Calculated properties

When Ga4Al4Se7S (space group P3m1) (+1.5% biaxial strain in the (0001) plane) is calculated with r2SCAN+D3(BJ), the calculated smallest direct gap is 1.124 eV.

When K2SrO2 (space group P-3m1, #164) is calculated with MACE-MPA-0 (machine-learned potential), the elastic constant C44 is 4.60 GPa and the Poisson's ratio (Hill average) is 0.221.

When MoMnPt4Al2 (space group P4mm, #99) is calculated with HSE06, the calculated band gap is 0.0 eV.

When MgCu2WN4 (space group I-42m) is calculated with r²SCAN, the density of states within about 0.2 eV of the Fermi level is 0.646 states/eV per atom.

Experiment gives unstrained BaFeO3 (cubic perovskite, Pm-3m) a saturation moment per atom of 0.7 μB (powder, in a saturating field, magnetisation). We ran optPBE-vdW on cubic BaFeO3 (space group Pm-3m) (-2.4% uniaxial strain along [111]) and found that its magnetic moment is 0.7 μB per atom.

When AlB2 (space group P6/mmm, #191) (under +2.4% shear between [11-20] and [1-100]) is calculated with PBEsol, the density of states within about 0.2 eV of the Fermi level is 0.124 states/eV per atom, the energy relative to the unstrained cell is 3.743 meV/atom and the shear stress is 5.793 GPa.

When Ta4CrFe3 (space group I4/mmm) (I4/mmm order with 50% unlike pairs) is calculated with PBEsol, the magnetic moment is 0.2 μB per atom.

We ran HSE06 on Ag4In4Se5S3 (space group P1, #1) (+2% (001) biaxial strain) and found that its calculated band gap is 1.3 eV.